Ni2In-type MnCoGe
functional: r2SCAN
largest atomic magnetic moment: 3.59 Bohr magnetons
spin polarization ratio at the Fermi energy (absolute value): 0.0 %
expt.: ordered moment = 2.4 μB (hexagonal Ni2In-type, for Mn, NMR)

rhombohedral Rb₃Ac₂Ta₃O₁₂ in R3
functional: HSE06
computed bandgap: 5.0 eV

rhombohedral Cs₃K₄Pb₈ in R3̄m
functional: r2SCAN
ρ: 5.40 g/cm3
E_hull (compound itself excluded from the hull): 51 meV per atom
cohesive energy Ec: 2.19 eV/atom
electronic density of states at the Fermi level N(EF): 0.43 per eV per atom

HfBe4C3 in P-3m1
functional: r²SCAN+rVV10
G-modulus: 155.9 GPa
modulus of elasticity in tension: 372 GPa

monoclinic AgCrOF₅ in Cm
functional: r2SCAN
magnetization M: 0.0 μB per atom

tetragonal SiS₂ in I4/mcm
functional: r²SCAN0
computed min. direct gap: 5.20 eV
ρ: 1.78 g/cm3
expt.: SiS2 (Ibam): density = 2 g/cm³

orthorhombic LiClO₄ in Pnma
functional: r2SCAN
atomic volume: 12 Å^3/atom
expt.: volume = 11.91 Å³/atom (173 K, diffraction)

tetragonal KIrP₂ in I4̄2d
functional: r2SCAN
magnetization M: 0.0 μB per atom

monoclinic MgTiO₂(OH)₂ in P2₁/c
functional: r²SCAN+D3
ρ: 3.53 g/cm3
E_hull (compound itself excluded from the hull): 18 meV per atom

monoclinic Li₁₀Ge₅IrO₁₈ in C2
functional: r2SCAN
largest atomic magnetic moment: 1.07 Bohr magnetons
saturation magnetization: 0.00 T
E(lowest non-FM order) − E(FM): -23 meV per magnetic atom

orthorhombic Zn₂CoSe₃·8H₂O in Pmn2₁
functional: r²SCAN+rVV10
computed min. direct gap: 1.47 eV

rhombohedral Mn₂Ni₄AlGe in R3̄m
functional: r2SCAN
atomic volume: 12 Å^3/atom

tetragonal InAlSiSe₄ in I4̄
functional: r2SCAN
ρ: 4.08 g/cm3
E_hull (compound itself excluded from the hull): 113 meV per atom
cohesive energy Ec: 3.59 eV/atom

trigonal K₂WO₄ in P3̄m1
functional: r2SCAN
computed bandgap: 5.3 eV

tetragonal LaMnSbO in P4/nmm, transition: Néel
functional: PBE linear response
paramagnetic Curie temperature θp from linear-response theory: -2610 K

tetragonal V₅C₂N₃ in I4/mmm
functional: r2SCAN
magnetization M: 0.0 μB per atom